crystal & space group & case & functional & remark & mean atomic volume [Å³ per atom] & measured \\
\hline
monoclinic BaLaNiSbO$_{6}$ & Cm & - & r²SCAN & - & 13 & - \\
monoclinic copper aluminum dioxide & C2 & - & MACE-MPA-0 (machine-learned potential) & doubtful & 11 & CuAlO2 (R-3m): volume = 10.04 Å³/atom (diffraction) \\
cubic GaPbBi$_{2}$ & Fm$\bar{3}$m & - & rMS-RPBEl & - & 28 & - \\
tetragonal La$_{3}$FeSn & P4mm & - & PET-OMat-S (machine-learned potential) & - & 29 & - \\
tetragonal V$_{2}$PtNi$_{3}$ & P4/mmm & - & HSE & - & 12 & - \\
tetragonal YGaSnSi & P4/mmm & - & HSE & - & 21 & - \\
rock-salt HfC & Fm-3m & - & MACE-MPA-0 (machine-learned potential) & - & 13 & - \\
PbFCl-type lanthanum sulfofluoride & - & -0.5% biaxial strain parallel to (001) & GGA-PBEsol & - & 18 & unstrained LaSF (P4/nmm): volume = 19.09 Å³/atom (diffraction) \\
Ca4Ag3Ge & R-3m & +1.6% uniaxial strain along [11-20] & GGA-PBEsol & - & 24 & - \\
CaZnO2 & Pmmn & +1.2% biaxial strain in the (001) plane & GGA-PBEsol & - & 12 & - \\
orthorhombic Cd$_{2}$Pb$_{3}$Sn$_{3}$S$_{8}$ & Pmm2 & under uniaxial strain of +0.5% in the [100] direction & SevenNet-l3i5 (machine-learned potential) & - & 25 & - \\
triclinic WMo$_{2}$ & P$\bar{1}$ & at a pressure of 15 GPa & GGA-PBEsol & - & 15 & - \\
monoclinic Sr$_{2}$LuInTe$_{4}$ & P2/m & at a pressure of 2 GPa & GGA-PBEsol & - & 31 & - \\
orthorhombic Ti$_{2}$FeCo$_{2}$ & Immm & under uniaxial strain of +2% in the [001] direction & EAM (force field) & - & 14 & - \\
elpasolite Cs$_{2}$KCrF$_{6}$ & - & - & r²SCAN+rVV10 & - & 18 & volume = 18.25 Å³/atom (diffraction) \\
cubic Cr$_{3}$Co & Pm$\bar{3}$n & under uniaxial strain of +1.6% in the [001] direction & r²SCAN & doubtful & 11 & - \\
triclinic Mg$_{2}$Zn$_{3}$Se$_{2}$O$_{3}$ & P1 & - & GGA-PBEsol & - & 16 & - \\
half-Heusler HfIrSb & - & - & r²SCAN & - & 21 & - \\
rhombohedral ferric telluride & R$\bar{3}$ & - & SevenNet-0 (machine-learned potential) & - & 21 & - \\
trigonal SnGeSe$_{3}$ & P$\bar{3}$1m & - & rev-vdW-DF2 & - & 26 & - \\
Li2InGaS4 & I-42m & - & r²SCAN & - & 21 & - \\
orthorhombic CdZnTe$_{2}$ & Pmn2$_{1}$ & - & GGA-PBEsol & - & 31 & - \\
cubic Ta4Li3RbO12 & Im-3 & - & r²SCAN & - & 11 & - \\
rhombohedral Au$_{2}$NbSe & R$\bar{3}$m & - & vdW-DF3-opt2 & - & 21 & - \\